Calculated properties

| compound | space group | case | theory | volume per atom [Å³/atom] | expt. |
|---|---|---|---|---|---|
| NbIrCo2 intermetallic | P4/mmm, #123 | +0.8% biaxial strain in the (110) plane | DFT-r2SCAN | 13.0 | - |
| CdZn2Te3 | P31m | - | DFT-PBEsol | 29.9 | - |
| Ti2AgAl3 intermetallic | P3m1, #156 | - | vdW-DF-C09 | 16.7 | - |
| Rb4SSe | P4/mmm, #123 | - | LAK | 41.3 | - |
| Ti2P2TeSe | Imm2, #44 | - | DFT-r2SCAN | 17.8 | - |
| Zn4PbSeTe4 | I4/mmm, #139 | - | DFT-PBEsol | 23.9 | - |
| Cu3Au-type Ni3Mn | - | +1% uniaxial strain along [001] | DFT-HSE06 | 11.6 | unstrained Ni3Mn (Pm-3m): volume 11.60 Å³/atom (diffraction) |
| omega-Zr | - | - | revTPSS | 22.6 | Zr (Im-3m): volume 23.72 Å³/atom (diffraction) |
| FeTaO4 (iron tantalum oxide) | F222, #22 | - | r2SCAN+rVV10 | 12.2 | - |
| fluorite-type CoSi2 | - | -1% uniaxial strain along [111] | r2SCAN-L | 12.6 | unstrained CoSi2 (Fm-3m): volume 12.87 Å³/atom (diffraction) |
| Pt3O8 (platinum oxide) | R-3, #148 | - | SevenNet-l3i5 (machine-learned potential) | 11.4 | - |
| HfTiSe2Te2 | P3m1 | -1% biaxial strain in the (0001) plane | optB88-vdW | 26.9 | - |
| SnHgS2 (tin mercury sulfide) | P3m1, #156 | - | DFT-PBEsol | 26.4 | - |
| Zn6S5Se | C2/m | - | PET-OMAD-S (machine-learned potential) | 16.2 | - |
| In2Ag2SeSTe2 | C2, #5 | - | DFT-PBEsol | 29.0 | - |
| Ca2Ir2ZnSi (calcium iridium zinc silicide) | P4mm, #99 | - | revTPSS | 20.2 | - |
| Zn2BeSTeSe | C2, #5 | - | DFT-r2SCAN | 21.5 | - |
| SnNi4SiO8 | F-43m, #216 | at 8 GPa | r2SCAN+rVV10 | 9.8 | - |
| Mg3HgS2Te2 | P3m1, #156 | - | SevenNet-l3i5 (machine-learned potential) | 29.3 | - |
| ScBr2Cl | P1, #1 | - | HSE06+D3 | 30.4 | - |
| Ba2IrO6 (barium iridium oxide) | Fm-3m, #225 | - | TM | 14.8 | - |
| Si4GeSn3 | Pmm2, #25 | at 1 GPa | PET-OMAD-S (machine-learned potential) | 24.8 | - |
| TiMg intermetallic | P4/nmm, #129 | - | optB88-vdW | 19.3 | - |
| ZnTi2N MAX phase | - | - | AM05 | 12.8 | - |
| GaInB2N4 | I-42m, #121 | +1.6% biaxial strain in the (110) plane | DFT-r2SCAN | 9.4 | - |
| Ta3Ru | P4/mmm | - | revTPSS | 16.6 | - |
| PtRhCuAl3 intermetallic | Pmm2, #25 | - | vdW-DF-cx | 16.2 | - |
| SnHgCuAgTe4 | I-4, #82 | at 2 GPa | r2SCAN+rVV10+SOC | 30.2 | - |
| GaAlN2 (gallium aluminum nitride) | P-4m2, #115 | -0.8% biaxial strain in the (001) plane | DFT (LDA) | 10.6 | - |
| Na2LaAgI6 (sodium lanthanum silver iodide) | P-3m1, #164 | - | DFT-PBEsol | 56.8 | - |
| Zr2Pt3In2 intermetallic | R-3m, #166 | - | DFT-PBEsol | 19.7 | - |
| TiVGaAl intermetallic | Pmmm, #47 | - | DFT-HSE06 | 14.7 | - |